Calculated properties

[DFT-LDA] cubic TiNbCo4 (F-43m, no. 216) (remark: doubtful: it includes the strain energy of another functional's geometry): formation enthalpy = -0.33 eV per atom
[DFT (PBE)] Cs2RbYCl6 (Fm-3m): crystal density = 2.808 g/cm^3, mean nearest-neighbor separation = 2.979 Å, lattice constant a = 11.56 Å, Rb-site bond length averaged over the 6 nearest neighbours = 3.142 Å
[DFT (PBE)] periclase (MgO), uniaxially strained by +3% along [111]: effective mass of electrons = 0.33 m₀
[PET-MAD-S 1.6 (machine-learned potential)] trigonal AgInAsCl (P3m1, no. 156), +1% (0001) biaxial strain (remark: without LO-TO splitting): top zone-centre optical mode = 233 cm^-1
[PET-OMat-S (machine-learned potential)] HfZr3O8 (C222): cell volume per atom = 14.5 Å^3/atom
[PBE+U] Rb5Mn3O6 (I-42d): maximum spin magnetic moment on a single atom = 4.440 μB
[r2SCAN meta-GGA] NaAg4Sb2 (R-3m): cell volume per atom = 22.9 Å^3/atom
[PET-OMat-S (machine-learned potential)] rhombohedral Ti3HfCN3 (R3m, no. 160): bulk elastic modulus = 255 GPa
[DFT-LDA] cubic In2Cu (Fm-3m, no. 225), uniaxially strained by -0.8% along [001]: cell volume per atom = 19.8 Å^3/atom
[WC] monoclinic LuScGaAlO6 (Cm, no. 8): computed E_gap = 3.37 eV
[rev-vdW-DF2] hexagonal MoSeTe (P-6m2, no. 187), +2.25% (0001) biaxial strain: cell volume per atom = 23.8 Å^3/atom
[RPBE] monoclinic AuCu3Sn4 (P2/m, no. 10): cell volume per atom = 21.1 Å^3/atom
[DFT-LDA] hexagonal Au2HgSn (P-6m2, no. 187), under 1 GPa: volumetric change = -0.994 %
[DFT-LDA] tetragonal K2Ca2AsBi (P4mm, no. 99): formation enthalpy = -0.83 eV per atom
[LDA (VWN)] orthorhombic ordered Mg0.5Zn0.5O (Pmn21, no. 31), uniaxially strained by +3% along [010]: computed direct gap E_g,dir = 1.661 eV; vs experiment: Mg0.5Zn0.5O (alloy, P63mc): band gap = 4.5 eV (film)
[r2SCAN meta-GGA] RuPtIr4Si6 (I-42m), on the lattice of RuPtNi4Si6: electronic density of states near the Fermi level (within about 0.4 eV) = 0.449 states/eV per atom
[revPBE] cubic Fe2Ni (Fm-3m, no. 225): formation enthalpy = 0.42 eV per atom
[rSCAN] rock-salt NaCl (Fm-3m, no. 225): cell volume per atom = 22.0 Å^3/atom; vs experiment: volume = 22.43 Å³/atom (diffraction)
[r²SCAN+D3(BJ)] CdZn4SSe4 (Imm2): min. optical phonon freq. at Γ (imag. as negative) = 42.81 cm^-1, mean high-frequency relative permittivity = 6.232, n_∞ (orientational average) = 2.496
[DFT (PBE)] tetragonal WO3 (P4/ncc): computed direct gap E_g,dir = 1.053 eV; vs experiment: WO3 (P21/c): smallest direct gap = 3.5 eV (direct optical gap, photoelectrochemical)
[RPBE] Hf2N2ClBr, sheet (remark: doubtful): electron affinity (EA) = 4.41 eV
[Stillinger-Weber (force field)] orthorhombic Hg3S2Se (Imm2, no. 44): cell volume per atom = 26.1 Å^3/atom
[SCAN] tetragonal MoGeSi (I4mm, no. 107) (remark: doubtful: it includes the strain energy of another functional's geometry): formation enthalpy = -0.30 eV per atom
[DFT-LDA] Ge2SiC (P3m1), at 0.5 GPa: cell volume per atom = 15.4 Å^3/atom
[MACE-MPA-0 (machine-learned potential)] Zn2SeTe (P2), +2.4% biaxial strain in the (100) plane, other dimensions held: energy relative to the unstrained structure = 11.30 meV atom⁻¹, average in-plane normal stress (+ tensile, − compressive) = 2.989 GPa
[DFT-LDA] orthorhombic IrCu (Cmmm, no. 65): formation enthalpy = 0.22 eV per atom
[DFT (PBEsol)] tetragonal Ba2TiTaO6 (P4/mmm, no. 123), +1.2% (100) biaxial strain: c = 8.190 Å, crystal density = 7.416 g/cm^3, mean nearest-neighbor separation = 2.172 Å, minimum distance from O to its nearest neighbors = 2.006 Å, longest O–neighbour distance in the first coordination sphere = 2.076 Å, out-of-plane strain normal to (100) = -0.657 %
[PET-OMAD-S (machine-learned potential)] tetragonal Mg3Na2P2S (P4/mmm, no. 123): cell volume per atom = 18.8 Å^3/atom
[revPBE] awaruite (FeNi3): cell volume per atom = 11.4 Å^3/atom; vs experiment: volume = 11.14 Å³/atom (diffraction)
[CHGNet 0.3.0 (machine-learned potential)] rhombohedral HfNbO4 (R-3m, no. 166), uniaxially strained by +1.2% along [0001]: cell volume per atom = 10.9 Å^3/atom
[DFT (PBEsol)] orthorhombic DyLaNi2C4 (Amm2, no. 38): formation enthalpy = -0.35 eV per atom
[PBE+D3(BJ)] wurtzite CuI (P63mc): computed E_gap = 1.26 eV; vs experiment: CuI (F-43m): band gap = 2.95 eV (298 K)